Simulation summary

crystal; symmetry; system; experimental value; method; volume [Å³/atom]
Ag8Hg3Ge4OsTe8S8; #5; -; -; r2SCAN+rVV10; 26
MnCoGa; #107; non-spin-polarized; -; r2SCAN; 11
YMg3V4O12; P1; -; -; r2SCAN; 10
MgB2C2; #59; -; -; r2SCAN; 10
SrPdGe3; #107; -; -; r2SCAN; 21
Sc2Ge; #62; -; -; r2SCAN+rVV10; 20
Pb2ZrTiO6; P4mm; -; -; r2SCAN; 14
Ba3Tl2O; #63; -; -; r2SCAN+rVV10; 36
ordered Ga0.875Al0.125P; #216; -; -; HSE06; 20
SmAgO2; #166; -; -; r2SCAN; 18
K2SnSe3; P21/c; -; -; HSE06; 37
LaAl4; #139; -; -; r2SCAN+rVV10; 21
Ba3(PSe4)(PO4); #2; -; -; r2SCAN; 23
Ta2NiSe4; P-3m1; -; -; r2SCAN+rVV10; 19
MgAuZn2; #63; -; -; r2SCAN; 17
AgHg3Cd8Se12; #1; -; -; r2SCAN+rVV10; 28
TmMoO4F; #14; -; -; HSE06; 14
Ni2Ir; #63; -; -; r2SCAN; 12
C6N4S2Cl2; #14; -; -; r2SCAN+rVV10; 15
NbVC; #156; -; -; r2SCAN; 12
BaAlBO4; #8; -; -; r2SCAN; 14
HoThCo4; #47; -; -; r2SCAN; 18
Cu2CdSiSe3S; Cm; -; -; r2SCAN; 22
Ruddlesden–Popper Ca3Mn2O7; #36; -; volume 11.10 Å³/atom (298 K, diffraction); r2SCAN+U+rVV10; 11
NbMo2O6; #136; -; -; PBEsol; 11
ordered Mg0.5Cd0.5GeP2; #82; -; -; r2SCAN+rVV10; 22
CuIn3Sb2Te2; #8; -; -; r2SCAN+rVV10; 32
HfTi4N4; C2/m; -; -; r2SCAN+rVV10; 11
Pd5AlGe; #123; -; -; r2SCAN; 15
L12 ScGa3; #221; -; volume 17.17 Å³/atom (diffraction); LDA; 16
Hg2Cd; I4/mmm; -; -; r2SCAN+rVV10; 23
Ni4TiGeO8; #216; -; -; r2SCAN+U; 10